First-principles data

At the DFT-r2SCAN level, the (101) surface of GdNbO4 (space group I41/a) (9.4 Å film) shows a largest atomic spin magnetic moment of 6.933 μ_B.
According to GAM, Cu2RhSe4 (space group P2/m) has an electronic density of states near the Fermi level (within about 0.4 eV) of 0.521 states/eV per atom.
According to mBEEF, bismuth replacing tellurium (Bi_Te) (next to 2 Cd and 2 Hg) in ordered Cd0.8Hg0.2S0.6Te0.4 (space group Cm) (substituted fraction x = 1/6) (remark: doubtful: it includes the strain energy of another functional's geometry) has a substitution energy of 1.54 eV.
At the PET-OMat-S (machine-learned potential) level, the (110) surface of ZrAuZn2 (space group F-43m) (film thickness 4.5 Å) shows a γ_surf of 1.08 J/m2.
According to DFT-PBEsol, W2Pt6CuAg3 (space group I4mm) has a computed band-gap energy of 0.00 eV.
At the DFT-r2SCAN level, the (100) surface of cobalt monogermanide (space group Pnma) (film thickness 5.4 Å) shows a work function of 4.83 eV.
According to SOGGA, gold replacing silicon (Au_Si) in orthorhombic dicobalt silicide (substituted fraction x = 1/8) has an electronic density of states near the Fermi level (within about 0.4 eV) of 1.088 states/eV per atom, a spin polarization near EF of -28.88 %, a net spin magnetic moment per cell of 9.901 μ_B and a largest atomic spin magnetic moment of 1.130 μ_B.
According to HSEsol, RbK3Cl8 (space group P1) has a computed band-gap energy of 3.75 eV.
According to r2SCAN+rVV10, a neutral fluorine vacancy (V_F) in NaMgCuF6 (space group P312) (27-atom supercell) has a net spin magnetic moment per cell of 5 μ_B and a largest atomic spin magnetic moment of 1.219 μ_B.
According to DFT-r2SCAN, the (001) surface of ZrIr4Sn6 (space group I-42m) (9.6 Å film) has an average nearest-neighbour interatomic distance of 2.646 Å, a slab thickness d between the centres of the outermost atoms of 9.272 Å and a minimum distance between any two atoms of 2.573 Å.
According to DFT-PBEsol, iron replacing manganese (Fe_Mn) in Mn2Co5Ni (space group Cmmm) (substituted fraction x = 1/8) has a cell length a of 6.850 Å, a cell length b of 6.919 Å, a c-axis lattice parameter of 3.450 Å, a ⟨dNN⟩ (dopant site, 12-fold coordination) of 2.440 Å and a relative change in volume per atom of -0.145 %.
At the DFT-HSE06 level, a neutral Ti vacancy in a sheet of TiSnS3Se (36-atom cell) shows a computed largest energy gap near the Fermi level of 0.815 eV and a computed energy gap between occupied and unoccupied states of 0.815 eV.
At the HISS level, the (11-20) surface of Fe3Co2Ni (space group P3m1) (film thickness 7.3 Å) (remark: not the ground state; doubtful: it includes the strain energy of another functional's geometry) shows a γ_surf of 1.04 J/m2.
At the r2SCAN+SOC level, Sn substituting for P (site 6 of 6) in In4Ga3P6As (space group Imm2) (1 in 12) shows a computed largest energy gap near the Fermi level of 0.317 eV and a computed energy gap between occupied and unoccupied states of 0.000 eV.
According to DFT-r2SCAN, the (010) surface of HfNiP (space group Pnma) (5.5 Å film) has a work function of 4.13 eV.
At the DFT-PBEsol level, Ni8Ga2Sb (space group C2/m) shows a formation energy per atom of -0.24 eV atom⁻¹.
According to HISS, Zn2CrAl3O8 (space group R-3m) has a computed largest energy gap near the Fermi level of 6.501 eV, a computed energy gap between occupied and unoccupied states of 6.501 eV and a largest atomic spin magnetic moment of 2.628 μ_B.
According to MACE-MPA-0 (machine-learned potential), Nb substituting for Ti in Sc3Ti2TaN6 (space group C2/m) (1 in 6) has a substitution energy of 1.38 eV.
At the DFT-HSE06 level, cobalt replacing aluminum (Co_Al) in ordered AgAlSe1.5Te0.5 (space group C2) (x_Co = 12.5%) shows a computed largest energy gap near the Fermi level of 1.869 eV, a computed energy gap between occupied and unoccupied states of 0.000 eV, a net spin magnetic moment per cell of 2.005 μ_B and a largest atomic spin magnetic moment of 2.415 μ_B.
At the HISS level, Ba2PtCu (space group R3m) shows an electronic density of states near the Fermi level (within about 0.2 eV) of 0.701 states/eV per atom.
According to r2SCAN+rVV10, WTiMo2Te8 (space group P-6m2) has an electronic density of states near the Fermi level (within about 0.4 eV) of 0.239 states/eV per atom.
At the HISS level, the (001) surface of Ca4YSe5 (space group I4/mmm) (14.6 Å film) shows an electronic density of states near the Fermi level (within about 0.2 eV) of 0.139 states/eV per atom.
As measured, GaTaO4 (P2/c) has a band gap of 4.61 eV (powder, diffuse reflectance). According to DFT-HSE06, wolframite-type gallium tantalate has a computed largest energy gap near the Fermi level of 5.169 eV and a computed energy gap between occupied and unoccupied states of 5.169 eV.
At the DFT-r2SCAN level, lithium replacing copper (Li_Cu) in TaIrCu4 (space group F-43m) (substituted fraction x = 1/16) shows an electronic density of states near the Fermi level (within about 0.4 eV) of 0.301 states/eV per atom.